Computed values

PtNi2Pd2Si3 (Pm, monoclinic) was studied in PET-OMat-S (machine-learned potential) (remark: without LO-TO splitting), where its top zone-centre optical mode equals 390 cm⁻¹. ordered Hf0.25Ti0.75O2 (Cmmm, orthorhombic) (+3% biaxial strain in the (100) plane, other dimensions held) was studied in DFT (PBEsol), where its computed band gap equals 1.85 eV. Within DFT (PBEsol), MoHf2N3 (I4/mmm, tetragonal) (remark: doubtful) is found to have an electronic DOS in a window of about ±0.2 eV centered on the Fermi energy of 0.405 states/eV per atom. Within PW91, Sn3TiO8 (I-42m, tetragonal) is found to have a computed Eg^dir of 1.781 eV. ordered KCaAs0.5P0.5 (P4mm, tetragonal) was studied in DFT (PBE), where its computed Eg^dir equals 1.582 eV. Within PBEsol+D3(BJ), ordered Mg0.5Hg0.5S (P-4m2, tetragonal) is found to have a formation energy per atom of -0.88 eV atom⁻¹. ZrCuSi2 (P4/nmm) (-1% biaxial strain in the (001) plane) was studied in PET-MAD-S 1.6 (machine-learned potential), where its energy difference ΔE with respect to the unstrained lattice equals 2.196 meV/atom and its mean in-plane stress σ∥ (positive = tensile) equals -2.334 GPa. Within AM05, CuAlSn (I4mm) is found to have an electronic DOS in a window of about ±0.2 eV centered on the Fermi energy of 0.368 states/eV per atom and an average Fermi velocity of 11.75 10⁵ m/s. Ge3As4 (P6_3/m, hexagonal) was studied in DFT (PBE), where its electronic DOS in a window of about ±0.4 eV centered on the Fermi energy equals 0.251 states/eV per atom. ordered In2.5Al0.5As2N (Pmm2, orthorhombic) was studied in SevenNet-l3i5 (machine-learned potential), where its bulk modulus B0 equals 58 GPa. Within DFT (PBEsol), Li3SbO4 (Pmn21) is found to have a me* of 0.52 m_e. As measured, GeSe (Pnma) at ambient pressure has a volume of 22.91 Å³/atom (diffraction). rock-salt GeSe (Fm-3m) (at 1 GPa) was studied in r2SCAN+rVV10, where its V/N equals 21.6 Å³ per atom. In the lab, MgTiO3 (geikielite, R-3) shows a band gap of 3.7 eV. MgTiO3 (C2/m) was studied in HSE06 hybrid DFT, where its computed Eg^dir equals 4.577 eV. ordered Sn0.25Ge0.75 (P3m1, trigonal) (+2.4% uniaxial strain along [0001]) was studied in DFT (PBEsol), where its average lateral strain equals -0.419 %. Al4PAs2Sb (Pm) was studied in PET-MAD-S 1.6 (machine-learned potential), where its formation energy per atom equals -0.52 eV atom⁻¹. Within MACE-MPA-0 (machine-learned potential), ordered Nb0.5Ta0.5 (Cmmm, orthorhombic) is found to have a V/N of 18.3 Å³ per atom.